Computed values

| compound | symmetry | case | theory | volume [Å³ per atom] | experimental value |
|---|---|---|---|---|---|
| Cu₂Sn | P4/nmm | - | PET-OMat-S (machine-learned potential) | 16.2 | - |
| Ga3NAs2 | P3m1 | -1.2% biaxial strain in the (10-10) plane | PBEsol | 18.5 | - |
| rutile GeO₂ | P4₂/mnm | - | AM05 | 9.7 | volume = 9.23 Å³/atom (diffraction) |
| CuAu-ordered CuAlSe₂ | - | +1.6% uniaxial strain along [110] | sX-LDA | 21.2 | unstrained CuAlSe2 (I-42d): volume = 21.54 Å³/atom (diffraction) |
| ordered Al₀.₂₅In₀.₇₅S | Pm-3m | - | PBEsol | 20.7 | - |
| CuHg₂InTeS₃ | P1 | - | MACE-MPA-0 (machine-learned potential) | 26.7 | - |
| ScAgCuZn | F-43m | - | PBEsol | 15.6 | - |
| Sr3Zn3BiAs2H3 | R3 | at 10 GPa | r²SCAN+D3(BJ)-ATM | 16.9 | - |
| TaPt | P4/mmm | - | PET-OMAD-S (machine-learned potential) | 15.9 | - |
| RuFeP₄ | P2/m | - | HSE06 | 13.3 | - |
| Fr₂MoAgBr₆ | Fm-3m | - | r²SCANh | 33.1 | - |
| Fe₂CoPb | F-43m | - | PBEsol | 13.5 | - |
| Pd3PtAg4 | C222 | - | PET-MAD-S 1.6 (machine-learned potential) | 16.1 | - |
| TiW2Al2 | P4/mbm | - | r²SCAN | 15.4 | - |
| Ti₂PdTe₃Se₃ | R3 | - | rVV10 | 25.5 | - |
| RbCeS₂ | R-3m | -1.2% uniaxial strain along [1-100] | r²SCAN | 30.0 | unstrained RbCeS2 (R-3m): volume = 29.77 Å³/atom (293 K, diffraction) |